Crystal; Space group; Case; Theory; Volume [Å3/atom]; measured
tetragonal Al2Pd5Y; I4/mmm, #139; under 15 GPa; PBEsol; 14.2; -
tetragonal AuPdSb4; P4/mmm, #123; -; MS-B86bl; 24.8; -
KRbNaHoF6; F-43m; -; PBEsol; 17.0; -
monoclinic Zn2MgCaSe4; Pm, #6; -; HSE06; 26.5; -
NbCo2Sb; Fm-3m; -; MACE-MPA-0 (machine-learned potential); 14.7; -
Sc4BiS3; I4/mmm; -2% uniaxial strain along [110]; PBEsol; 19.4; -
orthorhombic Ag2O; Imma, #74; -; r2SCAN; 16.5; Ag2O (Pn-3m): volume = 17.98 Å³/atom (diffraction)
triclinic C6H12S2; P-1, #2; -; rVV10; 9.8; -
L10 AgAu; P4/mmm, #123; -; PBEsol; 16.9; -
orthorhombic AgHg2Sb; Amm2, #38; -; PBEsol; 27.0; -
BaSrMg4O6; C2/m; -; PET-OMat-S (machine-learned potential); 12.7; -
hexagonal ZnKP; P-6m2, #187; -; HSE06; 24.8; ZnKP (P63/mmc): volume = 24.48 Å³/atom (diffraction)
tetragonal SnAuPd2; P4/mmm, #123; -; r2SCAN; 16.9; -
Hf3Si3N8; C2; -; HSE06; 11.5; -
tetragonal HfCdF6; P4/mmm, #123; (001) biaxial strain, ε = -0.75%; r2SCAN; 19.2; -
NbW5Mo; Fmm2; +1.5% biaxial strain in the (001) plane; HSE06; 16.3; -
monoclinic Bi6Sn3Ce2La; C2/m, #12; -; r2SCAN; 29.2; -
orthorhombic Zn2NiCoSc2; Pmna, #53; -; PET-OMat-S (machine-learned potential); 15.1; -
cubic ScPb2TaO6; Fm-3m; at 6 GPa; HSE06; 13.0; -
monoclinic W2ZrNbC4; P2/m, #10; -; r²SCAN+SOC; 11.1; -
rhombohedral CdLaPTe; R-3m, #166; -; SevenNet-0 (machine-learned potential); 34.2; -
baddeleyite-type TiO2; P21/c, #14; under uniaxial strain of +3% in the [010] direction; PET-OMat-S (machine-learned potential); 10.1; unstrained TiO2 (P21/c): volume = 8.68 Å³/atom (diffraction)
tetragonal BiSmLaO2; P4/mmm, #123; -; PBEsol; 22.3; -
tetragonal TlNa2Cl5; I4mm, #107; -; PET-OMAD-S (machine-learned potential); 39.2; -